When AgCu6Pt in No. 187 is calculated with MACE-MPA-0 (machine-learned potential), the elastic constant C44 is 34.18 GPa.
We ran PET-OMAD-S (machine-learned potential) on AsGa6 in No. 166 and found that its elastic constant C44 is 20.88 GPa, its Poisson's ratio (Hill average) is 0.288, its longitudinal speed of sound in a polycrystal is 3.795 km/s, its transverse speed of sound in a polycrystal is 2.071 km/s and its elastic Debye temperature is 240.8 K.
We ran PET-OMat-S (machine-learned potential) on CoMn2Ni12Pt in No. 139 and found that its elastic constant C44 is 124.0 GPa.
We ran PET-OMat-S+D3(BJ) (machine-learned potential) on GeS5Se5Sn4 in No. 156 and found that its elastic constant C44 is 7.15 GPa.
When Ag2Al3Y in No. 191 is calculated with PET-OMat-S (machine-learned potential), the elastic constant C44 is 44.96 GPa, the Poisson's ratio (Hill average) is 0.306, the longitudinal speed of sound in a polycrystal is 4.991 km/s, the transverse speed of sound in a polycrystal is 2.637 km/s and the elastic Debye temperature is 327.3 K.
We ran MACE-MPA-0+D3(BJ) (machine-learned potential) on GaInN4Y2 in No. 160 (remark: doubtful: the cell is unstable against strain in DFT) and found that its elastic constant C44 is 52.33 GPa, its Poisson's ratio (Hill average) is 0.342, its longitudinal speed of sound in a polycrystal is 5.947 km/s, its transverse speed of sound in a polycrystal is 2.917 km/s and its elastic Debye temperature is 417.1 K.
We ran MACE-MPA-0 (machine-learned potential) on GaN4Sc2Y in No. 123 and found that its elastic constant C44 is 103.9 GPa, its Poisson's ratio (Hill average) is 0.246, its longitudinal speed of sound in a polycrystal is 7.902 km/s, its transverse speed of sound in a polycrystal is 4.586 km/s and its elastic Debye temperature is 658.7 K.
We ran MACE-MPA-0 (machine-learned potential) on CMnMoS in No. 187 and found that its elastic constant C44 is 18.95 GPa.
We ran DFT-PBE on body-centered cubic vanadium and found that its elastic constant C44 is 27.57 GPa, its Poisson's ratio (Hill average) is 0.401, its longitudinal speed of sound in a polycrystal is 6.117 km/s, its transverse speed of sound in a polycrystal is 2.487 km/s and its elastic Debye temperature is 351.7 K. Measurements on it find a C44 of 42.6 GPa (single crystal), a Poisson's ratio of 0.365 (bcc), a longitudinal speed of sound of 6023 m/s (293 K), a transverse speed of sound of 2774 m/s (293 K) and a Debye temperature of 399.19 K (from elastic constants, zero-temperature value, extrapolated from 4 K).
When TaRu11 in R32 is calculated with GFN1-xTB (tight binding), the elastic constant C44 is 145.0 GPa.
When TiWN in P3m1 is calculated with SevenNet-0 (machine-learned potential), the elastic constant C44 is 96.68 GPa, the Poisson's ratio (Hill average) is 0.336, the longitudinal speed of sound in a polycrystal is 6.095 km/s, the transverse speed of sound in a polycrystal is 3.031 km/s and the elastic Debye temperature is 442.9 K.
When beta-tungsten disilicide is calculated with DFT-PBE, the elastic constant C44 is 137.1 GPa, the Poisson's ratio (Hill average) is 0.227, the longitudinal speed of sound in a polycrystal is 6.541 km/s, the transverse speed of sound in a polycrystal is 3.889 km/s and the elastic Debye temperature is 536.8 K. Measurements on WSi2 (I4/mmm) find a Poisson's ratio of 0.14 and a Debye temperature of 625 K (single crystal, from elastic constants, from pulse-echo elastic constants at room temperature).
When AgIn4 in No. 139 is calculated with PET-OMat-S (machine-learned potential) (remark: doubtful: it relaxed to a cell whose proportions differ from the given one's by over 8%), the elastic constant C44 is 2.66 GPa.
We ran PET-MAD-S 1.6 (machine-learned potential) on PbAlS2F in P4/mmm and found that its elastic constant C44 is 58.14 GPa.
When TaWSi2C4 in P3m1 is calculated with PET-OMat-S (machine-learned potential), the elastic constant C44 is 47.48 GPa, the Poisson's ratio (Hill average) is 0.326, the longitudinal speed of sound in a polycrystal is 6.269 km/s, the transverse speed of sound in a polycrystal is 3.186 km/s and the elastic Debye temperature is 463.6 K.
We ran EAM (force field) on TiNiCuAl in P4mm (remark: doubtful: it relaxed to a cell whose proportions differ from the given one's by over 8%) and found that its elastic constant C44 is 60.10 GPa and its Poisson's ratio (Hill average) is 0.328.